compound; system; theory; remark; result; experimental value
SiH2(NMe2)2 adsorbed on hydroxylated monoclinic ZrO2(-111), with 4.5 bridging OH per nm²; not dissociated, surface concentration 0.75E14 cm-2; r2SCAN+rVV10; "not checked against measurements; a bond of the surface opens"; binding energy to the surface (negative if bound) -1.84 eV; -
ZnO; -; rev-vdW-DF2; has imaginary modes; mean atomic volume 12.1 Å3/atom; volume = 11.90 Å³/atom (293 K, diffraction)
polar orthorhombic (Pca21) ZrO2 with Sc on 6.25% of the cation sites and Mo on 3.12% of the cation sites; stress-free, one quasi-random Zr29Sc2MoO64 cell, single domain, axis 1 the long one and 3 along the polarization as counted from fluorite; r2SCAN meta-GGA; not checked against measurements; "C44 83 GPa; C55 73 GPa; C66 113 GPa"; -
[WO4]²⁻(aq) + C3H4O4(aq) ⇌ [WO2(C3H2O4)(OH)2]²⁻(aq); ligand, in any protonation state: malonate; r2SCAN-D4/SMD//B3LYP-D4 with 12 explicit outer waters; not checked against measurements, and ωB97M-V/SMD's mean absolute error on binding constants is 1.8 log units; log K at 25 °C 6.2; -
β-Si3N4(0001) with 6.0 NH2 and 6.0 NH per nm²; "etch step (*N)2(*NH)SiF + H2O(g) → (*N)2SiF(OH)···*NH2 (H2O adding across the Si-N back bond (to *NH); biaxially strained by +4%), 1.62 nm² cell"; r2SCAN+rVV10; -; "ΔZPE‡ (relative to the adsorbed state) -0.06 eV; transition-state ZPVE relative to that of the separated reactants 0.01 eV; zero-point vibrational energy (ZPVE) correction to the pre-reaction adsorption energy 0.06 eV; ΔZPE_rxn (separated reactants → product) 0.15 eV"; -
HfO2 in the centrosymmetric, antipolar orthorhombic Pbca structure; on a (111) polar-phase template at -2% epitaxial strain, each phase in its own minimum-energy orientation; DFT-LDA; not checked against measurements; relative energy (polar Pca2_1 film = 0) -24.5 meV per formula unit; -
amorphous In-Zn oxide (In:Zn = 2:1); "In atom (bonded to 5 O; 3.50 Å from the defect) (the lower in coupling of 2 such) at interstitial H (charge -1; as H on metal; nearest metals Zn at 1.6 Å, Zn at 1.7 Å, In at 3.0 Å, Zn at 3.3 Å and In at 3.4 Å)"; HSE06 on r2SCAN geometries; "such values missed their lab check, which had only other elements; a learned potential made the glass; usually not the lowest form at this charge"; nuclear quadrupole interaction constant C_Q(¹¹⁵In) 289 MHz; -
the aqueous cleavage of the Si-O bond of Si(OSiH3)2F-OSiH3 (a cluster model of SiO2) by water (helped by NH3); 3 further explicit waters, etchant at 1 mol/L, associative path; ωB97M-V/SMD//B3LYP-D4; "this method missed its lab check; in ωB97M-V/SMD it lies below a neighboring minimum, so is no barrier from that side"; "free energy at 25 °C of the second activated complex (2 hydrogen transfers) relative to the sum of the individual reactant free energies 52.0 kJ mol⁻¹; Gibbs free energy of TS3 (Si-O bond cleavage and H transfer) relative to the separated reactants at 25 °C 51.8 kJ mol⁻¹"; -
near-interface oxygen vacancy in a-Al2O3/a-InGaZnO4; a-Al2O3 side, 2.0 Å from interface 2, site with 2 Al nearest neighbors; r2SCAN meta-GGA; "one site in one model; shallow levels aren't counted; a lower structure may be missing"; equilibrium charge state over the entire bandgap of amorphous InGaZnO4 2 e; -
tetragonal (P42/nmc) HfO2 with Gd on 6.25% of the cation sites and compensating vacancies on 1.56% of the O sites; clamped to the polar phase's (111) plane at +3% biaxial strain, in its own lowest orientation, one quasi-random Hf30Gd2O63 cell; r2SCAN+rVV10; the tetragonal cell is distorted, and is tetragonal only on average; "⟨Z*⟩ of Gd 3.99 e; ⟨Z*⟩ of Hf 5.15 e; ⟨Z*⟩ of O -2.58 e"; -
CH3* on Si-terminated C54-TiSi2(111); -; detailed balance with unit sticking on r2SCAN+rVV10//rev-vdW-DF2; the same calculation in rev-vdW-DF2 missed its lab check on binding energies; "log10 k_des (s⁻¹) at 200 °C -4.5; log10 k_des (s⁻¹) at 300 °C -0.9; log10 k_des (s⁻¹) at 400 °C 1.6"; -
methylated amorphous SiO2 with 2.8 × 10¹⁴ Si-CH3/cm² and 1.4 × 10¹⁴ OH/cm² (SiOCH model); reaction O-H* + Ru(EtCp)(dmpd) → O-Ru(EtCp)* + Hdmpd (Ru(EtCp)(dmpd) = (2,4-dimethylpentadienyl)(ethylcyclopentadienyl)ruthenium), supercell area 1.45 nm², p_gas = 10 Pa; transition-state theory on rev-vdW-DF2//r2SCAN+rVV10; "this method missed its lab check on sticking probabilities; one patch of a glass that a learned potential made; the product can fall back, so it assumes a further step that takes 1 s; the saddle may be that of another motion; the slab may have a lower form"; "lg(r_net / s⁻¹) per site, competing pathways excluded, T = 150 °C -9.1; lg(r_net / s⁻¹) per site, competing pathways excluded, T = 250 °C -6.7; lg(r_net / s⁻¹) per site, competing pathways excluded, T = 350 °C -5.6; lg(r_net / s⁻¹) per site, competing pathways excluded, T = 450 °C -5.0"; -
near-surface diffusion of atomic F into the Mo(110) slab; 1.8 F atoms/nm², from its most stable site on the surface to that 2.15 to 4.3 Å deep; BEEF-vdW + harmonic transition-state theory on rescaled rev-vdW-DF2 geometries and vibrations; not checked against measurements; "log₁₀ rate constant (s⁻¹) at 200 °C -53.8; log₁₀ rate constant (s⁻¹) at 300 °C -42.3; log₁₀ rate constant (s⁻¹) at 400 °C -34.2"; -
interstitial Cu in amorphous Zr2Al2O7; mean of per-cell minimum-energy sites; r2SCAN+rVV10 on r2SCAN geometries; "not checked against measurements; a learned potential made the glass; charge or spin leaves the guest in some cells"; (1+/1-) CTL above the VBM 3.32 eV; -
cathodic reaction of [Sb(OH)6]⁻ with 2 H⁺ and 2 e⁻ to give [Sb(OH)4]⁻ and 2 H2O in aqueous media; -; ωB97M-V/SMD//B3LYP-D4 with 12 explicit outer waters plus a DLPNO-CCSD(T) correction found without them; the method's mean absolute error on like measurements is 0.09 V; E⁰ vs. standard hydrogen electrode 0.25 V; -
metathesis reaction TiF4 + AlH3 → TiHF3 + AlH2F in the gas phase; -; r2SCAN-D4//ωB97X-D3(BJ); not checked against measurements; reaction enthalpy ΔH_r (298 K) 20.7 kJ mol⁻¹; -